Calculated properties

| crystal | symmetry | case | method | remark | result | measured |
|---|---|---|---|---|---|---|
| Hf4AuGaN2 | P-6m2 | - | HSE06 hybrid DFT | doubtful: it includes the strain energy of another functional's geometry | E_f -1.15 eV per atom | - |
| YAuSTe | R-3m | - | rVV10 | - | elastic constant C44 4.67 GPa; ν_VRH 0.413 | - |
| Mg5SSe4 | I4/mmm | +1.5% biaxial strain in the (001) plane, other dimensions held | DFT-LDA | - | mean electronic dielectric constant ε∞ 6.547; zero-frequency electronic refractive index (directional average) 2.559; optical birefringence (extraordinary minus ordinary) -0.015 | - |
| KZnSH | R-3m | - | PET-MAD-S 1.6 (machine-learned potential) | - | K0 36 GPa | - |
| ordered In0.75Al0.25N | P-43m | - | r2SCAN meta-GGA | - | wavenumber of the lowest-lying optical phonon at the Brillouin zone centre (negative if imaginary) 123.3 cm^-1; κl,avg (300 K) 73.48 W m-1 K-1; mean phonon thermal conductivity κph at room temperature, excluding phonon-isotope scattering 74.51 W m-1 K-1 | - |
| HfMoCo4 | F-43m | - | optB88-vdW | - | calculated bandgap 0.00 eV | - |
| ordered Cd0.8Hg0.2S0.2Se0.8 | R3m | (0001)-plane biaxial strain: +1.6%, cell clamped out of plane | DD-r2SCANH | - | calculated smallest direct gap 1.081 eV | - |
| MgB2GeO6 | R-3 | - | DFT-LDA | - | K0 174 GPa | - |
| SrGaAlTe4 | P4/nbm | - | PET-MAD-S 1.6 (machine-learned potential) | - | volume per atom 33.1 Å³ per atom | - |
| Rb2CaThO4 | P2/m | - | r2SCAN meta-GGA | - | shortest Th–X distance (X in the first shell) 2.279 angstrom; d_max from Th to its first coordination shell 2.383 angstrom | - |
| TaNbCo | Fmmm | - | TM | doubtful: it includes the strain energy of another functional's geometry | E_f -0.21 eV per atom | - |
| zinc telluride (ZnTe) | P6_3mc | at a pressure of 1 GPa | r2SCAN meta-GGA | - | wavenumber of the lowest-lying optical phonon at the Brillouin zone centre (negative if imaginary) 26.77 cm^-1 | - |
| Zn3PdAg | C2/c | at a pressure of 2.5 GPa | r2SCAN meta-GGA | - | N(E) within ~0.2 eV of EF 0.266 states/eV per atom | - |
| Hf2ZrRh | P4/mmm | - | r2SCAN meta-GGA | - | unit-cell parameter a 3.279 angstrom; lattice constant c 7.353 angstrom; density ρ 11.58 g/cc; nearest-neighbor distance averaged over all atoms 2.890 angstrom; shortest Zr–X distance (X in the first shell) 3.114 angstrom; d_max from Zr to its first coordination shell 3.676 angstrom | - |
| Sc3In3GaN7 | R3m | - | MS-B86bl | - | calculated smallest direct gap 1.181 eV | - |
| BaPtAs2 | Cmcm | - | SevenNet-l3i5 (machine-learned potential) | without LO-TO splitting | top zone-centre optical mode 167 cm^-1 | - |
| CaMgAsN3 | P2_1 | - | r2SCAN+D4 | - | mean electronic dielectric constant ε∞ 4.564; zero-frequency electronic refractive index (directional average) 2.136 | - |
| CsLiSnBr6 | P312 | - | DFT (PBEsol) | doubtful | hole eff. mass (directional harmonic avg.) 4.387 m_e | - |
| antiperovskite Mg3NAs | Pm-3m | - | DFT-LDA | - | calculated bandgap 1.57 eV | - |
| Zr3In | P6_3/mmc | - | AM05 | - | volume per atom 21.7 Å³ per atom | Zr3In (Pm-3m): volume = 22.18 Å³/atom (diffraction) |
| Mo2PtNi | I4/mmm | - | optPBE-vdW | - | E_f -0.14 eV per atom | - |
| Ni2Cu2Ge | P-3m1 | on the lattice of Ni2Zn2Ge | r2SCAN meta-GGA | - | nearest-neighbor distance averaged over all atoms 2.411 angstrom; mean distance d_avg of the 8 nearest atoms from the Cu site 2.567 angstrom | - |
| BaZnSi3 | I4mm | - | r2SCAN meta-GGA | - | density ρ 4.631 g/cc; nearest-neighbor distance averaged over all atoms 2.712 angstrom; unit-cell parameter a 4.556 angstrom; lattice constant c 9.915 angstrom; average Si-site bond length (first coordination sphere) 2.559 angstrom | - |
| CdI2-type silicon(IV) sulfide | P-3m1 | shear strain of +2.4% between the [11-20] and [0001] directions | optB88-vdW | - | calculated smallest direct gap 1.962 eV | - |